{"formula": "orthorhombic PbSnSe2", "sg": "Pmn21", "xc": "r2SCANh", "net magnetization [μ_B/atom]": 0.00}
{"formula": "rhombohedral NaInSn", "sg": "R-3", "xc": "r2SCAN", "formation enthalpy [eV per atom]": -0.11}
{"formula": "tetragonal FeCu", "sg": "P4/mmm", "xc": "r2SCAN", "net magnetization [μ_B/atom]": 1.45, "lab value": "FeCu (alloy, Fm-3m): saturation moment per atom 1.162 μB (0 K, saturation magnetization)"}
{"formula": "tetragonal LaFe2GeP", "sg": "I4mm", "xc": "r2SCAN", "formation enthalpy [eV per atom]": -0.66}
{"formula": "Rb2PtBr4", "sg": "P4/mmm", "xc": "r2SCAN+rVV10", "theoretical density [g cm⁻³]": 4.55, "energy relative to competing phases [meV atom⁻¹]": 46, "crystal binding energy relative to isolated atoms [eV per atom]": 3.24}
{"formula": "MgTi2O4", "sg": "Fd-3m", "xc": "HSE06", "calculated minimum direct band gap [eV]": 2.00}
{"formula": "triclinic SbAsTeSe2", "sg": "P1", "xc": "r2SCAN+D4", "net magnetization [μ_B/atom]": 0.00}
{"formula": "rhombohedral VBO4", "sg": "R-3", "xc": "HSE06", "calculated minimum direct band gap [eV]": 4.51}
{"formula": "CaGeO3", "sg": "C2/c", "xc": "r2SCANh", "calculated E_g [eV]": 4.80}
{"formula": "monoclinic MgTi2O2(AsO4)2", "sg": "P21/c", "xc": "r2SCAN", "theoretical density [g cm⁻³]": 3.80, "energy relative to competing phases [meV atom⁻¹]": 10, "crystal binding energy relative to isolated atoms [eV per atom]": 5.40}
{"formula": "CaMnO3", "sg": "I4/mcm", "xc": "r2SCAN+U", "transport spin polarization for the optimal current direction [%]": 0.0, "largest altermagnetic band splitting [eV]": 0.00, "average AM spin splitting [eV]": 0.000, "energy gain of the most stable altermagnetic configuration over the lowest non-altermagnetic one [meV per magnetic atom]": -2.0}
{"formula": "tetragonal Li4VBr6F", "sg": "I-4m2", "xc": "r2SCAN+rVV10", "theoretical density [g cm⁻³]": 3.20, "energy relative to competing phases [meV atom⁻¹]": 81, "crystal binding energy relative to isolated atoms [eV per atom]": 3.47}